DFT results

TaNbV2O10 [P4], +2.4% [001] uniaxial strain by SevenNet-0 (machine-learned potential) => volume 14 Å³ per atom
CuGaSSe [Cc], +1.5% biaxial strain in the (001) plane, other dimensions held by r2SCAN+rVV10 => computed band gap 0.5 eV; vs lab value: unstrained CuGaSSe (I-42d): band gap 2.08 eV (experimental value quoted from Samanta)
Fe2Pt3Ni3 [P4mm] by EAM (force field) => volume 12 Å³ per atom
Ta2O5 [Pmmn], +0.75% uniaxial strain along [001] by revPBE => computed band gap 2.3 eV; vs lab value: unstrained Ta2O5 (phase not stated): band gap 3.85 eV (crystalline)
LiH2OCl [Cmcm] by GGA-PBE (remark: doubtful) => hole eff. mass (directional harmonic avg.) 1.678 m₀
Ir11Ni2Zn4C6 [Pmmm] by GGA-PBE => unit cell dimension a 2.739 Å, b 8.312 Å, c 12.37 Å
antifluorite potassium selenide, biaxially strained by +3% in the (001) plane, cell otherwise fixed by LDA => electron band mass 0.30 m₀
Ca2ScVO6 [P21/c] by CHGNet 0.3.0 (machine-learned potential) => B_0 138 GPa